{"formula": "SnSi4Ge11", "sg": "Pm", "xc": "SevenNet-l3i5 (machine-learned potential)", "formation energy from the elements [eV atom⁻¹]": 0.04}
{"formula": "Tl4KCs3O4", "sg": "P1, No. 1", "xc": "DFT (PBEsol)", "average high-frequency dielectric constant": 5.179, "zero-frequency electronic refractive index (directional average)": 2.276}
{"formula": "NbZrO4", "sg": "P-4m2, No. 115", "case": "P_O (next to 2 Nb), 1 of 16 replaced", "xc": "SevenNet-l3i5 (machine-learned potential)", "substitutional energy [eV]": 4.55}
{"formula": "WTaS4", "sg": "P-6m2, No. 187", "xc": "PBE+D3(BJ)", "unit-cell parameter a [Å]": 3.227, "lattice parameter c [Å]": 12.03}
{"formula": "FeSi-type RuSi", "sg": "P213", "xc": "r2SCAN meta-GGA", "calculated E_gap [eV]": 0.29, "lab value": "band gap 0.26 eV (electrical transport)"}
{"formula": "Ac3La", "case": "thin (111)-oriented layer, ~9 Å thick, outermost Ac replaced by Ag", "xc": "DFT (PBEsol)", "average nearest-neighbour interatomic distance [Å]": 3.190, "vertical distance between the top and bottom atoms [Å]": 5.572, "nearest-neighbor distance between a substituted site and the rest of the film [Å]": 2.978}
{"formula": "Mg4SeSTe2", "sg": "Pm, No. 6", "xc": "rSCAN", "atomic volume [A^3/atom]": 28.6}
{"formula": "Fe2PCl", "sg": "P4mm", "case": "sheet, 1 layer", "xc": "r2SCAN+rVV10", "remark": "doubtful", "density of states within about 0.2 eV of the Fermi energy [states/eV per atom]": 0.593}
{"formula": "As2Te3", "case": "neutral Te vacancy (site 2 of 2) in a sheet, 30-atom cell", "xc": "r2SCAN meta-GGA", "E_vac − E_VBM [eV]": 5.10}
{"formula": "Sb4Se5S", "case": "sheet", "xc": "r2SCAN meta-GGA", "remark": "doubtful: it includes the strain energy of another functional's geometry", "mixing enthalpy ΔH_mix with respect to Sb2S3 and Sb2Se3 in the same 2D structure [meV atom⁻¹]": -3.914}
{"formula": "lutetium diboride", "case": "thin (11-20)-oriented layer, ~10 Å thick, outermost Lu replaced by Zr", "xc": "DFT-LDA", "density of states within about 0.2 eV of the Fermi energy [states/eV per atom]": 0.438}
{"formula": "CoNi2Si6", "sg": "P-3m1", "case": "Cu substituting for Ni, 12.5% Cu", "xc": "DFT (PBE)", "density of states within about 0.4 eV of the Fermi energy [states/eV per atom]": 0.238}
{"formula": "wurtzite aluminium nitride", "sg": "P6_3mc, No. 186", "case": "neutral O_i, 48-atom supercell", "xc": "PBE0@PBE", "calculated width of the largest electronic gap close to EF [eV]": 6.164, "calculated gap between the highest occupied and lowest unoccupied levels [eV]": 6.164, "lab value": "undoped AlN (wurtzite, P63mc): band gap 6.0 eV (300 K)"}
{"formula": "ThGeSe", "sg": "I4/mmm, No. 139", "case": "neutral V_Se, 30-atom supercell", "xc": "rev-vdW-DF2", "remark": "doubtful", "density of states within about 0.4 eV of the Fermi energy [states/eV per atom]": 0.295}
{"formula": "antiperovskite PbCa3O", "sg": "Pm-3m, No. 221", "xc": "DFT-LDA", "atomic volume [A^3/atom]": 21.3, "lab value": "volume 22.77 Å³/atom (diffraction)"}
{"formula": "TiLuN2", "sg": "P4/mmm, No. 123", "case": "Ge_N (next to 2 Lu and 4 Ti), 1 of 16 replaced", "xc": "DFT (PBEsol)", "density of states within about 0.4 eV of the Fermi energy [states/eV per atom]": 0.292}